Calculated properties

tetragonal V<sub>2</sub>Fe [No. 139], at the lattice parameters of V<sub>2</sub>Ru by DFT-r2SCAN (remark: doubtful) → longitudinal acoustic velocity (polycrystalline average) 6.237 km/s, transverse acoustic velocity v<sub>T</sub> in polycrystalline form 3.736 km/s, Debye temperature from elastic constants 520.7 K
TiS2 [R-3m], at 1 GPa by r2SCAN+D3(BJ) → lattice parameter a 3.389 angstrom, lattice parameter c 18.31 angstrom, crystal density 3.064 g/cm3, mean NN distance 2.409 angstrom, minimum first-shell distance around Ti 2.409 angstrom, largest Ti–ligand distance in the first coordination shell 2.409 angstrom [observed: TiS2 (P-3m1) at ambient pressure: density 3.22 g/cm³ (293 K)]
tetragonal Nb<sub>2</sub>ZrGeO<sub>8</sub> [No. 121] by DFT-r2SCAN → theoretical bandgap 0.00 eV
hexagonal elemental nitrogen [No. 194], biaxially strained by +1% in the (0001) plane by HSE06+D3 → theoretical smallest direct gap 9.361 eV [observed: N2 (Pa-3): optical gap 8.5 eV (film, 6 K, VUV absorption)]
trigonal ordered In<sub>0.625</sub>Ga<sub>0.375</sub>Se [No. 156], uniaxial [11-20] strain of +1% by LAK → theoretical bandgap 1.16 eV
Cu2GeSe3 [Cm] by DFT-r2SCAN → density of electronic states g(E) within roughly 0.4 eV on either side of the Fermi level 0.385 states/eV per atom, isotropic shear modulus μ (Hill approximation) 17.63 GPa, Hill-averaged Young's modulus 48.49 GPa, Poisson's ratio (Hill) 0.376, longitudinal acoustic velocity (polycrystalline average) 3.996 km/s, transverse acoustic velocity v<sub>T</sub> in polycrystalline form 1.783 km/s [observed: Cu2GeSe3 (Imm2): transverse speed of sound 2.41 km/s (298 K, ultrasonic); Cu2GeSe3 (high-temperature cubic, F-43m): longitudinal speed of sound 4.02 km/s (polycrystal, ultrasonic)]
Ca4Ag3Ge [R-3m], -1.6% uniaxial strain along [11-20] by DFT-r2SCAN → average volume per atom 24.4 Å^3/atom
tetragonal carbon bisulfide [No. 136] by r2SCAN+D3(BJ) (remark: doubtful) → harmonic mean of the directional hole effective masses 0.982 m_e
orthorhombic MnGeS<sub>3</sub> [No. 63] by DFT-PBEsol → ΔH<sub>f</sub> -0.26 eV atom⁻¹
orthorhombic Ca<sub>2</sub>Ni<sub>2</sub>Cu [No. 71] by AM05 → density of electronic states g(E) within roughly 0.2 eV on either side of the Fermi level 0.491 states/eV per atom
double perovskite LiLa<sub>2</sub>RuO<sub>6</sub> by DFT-r2SCAN → average volume per atom 12.3 Å^3/atom [observed: volume 12.20 Å³/atom (diffraction)]
Pb2HfTiO6 [I4/mmm] by DFT-HSE06 → theoretical bandgap 3.58 eV
tetragonal CrFe<sub>5</sub>Zn<sub>2</sub> [No. 139] by rVV10 (remark: doubtful) → second-order elastic constant C<sub>13</sub> 119.7 GPa, second-order elastic constant C<sub>33</sub> 224.9 GPa, second-order elastic constant C<sub>44</sub> 129.1 GPa, maximum spin magnetic moment on a single atom 1.780 μB, magnetocrystalline anisotropy energy (positive for an easy axis) 0.097 meV atom⁻¹, uniaxial magnetocrystalline anisotropy constant K<sub>u</sub> (positive for easy axis) 1.315 MJ/m³
C7H6N2 [P21] by sX-LDA → theoretical smallest direct gap 4.109 eV
Au5In2Bi2 [P-3m1], on the lattice of Au5In2Sb2 by DFT-r2SCAN (remark: doubtful) → density of electronic states g(E) within roughly 0.2 eV on either side of the Fermi level 0.373 states/eV per atom
trigonal WTiCo<sub>8</sub>Al<sub>2</sub> [No. 156] by HISS → theoretical bandgap 0.00 eV